DFT results

PBEsol gives substitutional Pd on the Mg site in chalcopyrite MgSiAs2 (1 in 16) (remark: doubtful) a computed widest gap near the Fermi level of 0.468 eV. Experiment gives undoped MgSiAs2 (I-42d) a band gap of 1.83 eV.
r²SCAN predicts that Bi substituting for Zr (4-fold site) in Zr3TiO8 [Fmm2] (1 in 6) has a substitution energy of 8.79 eV.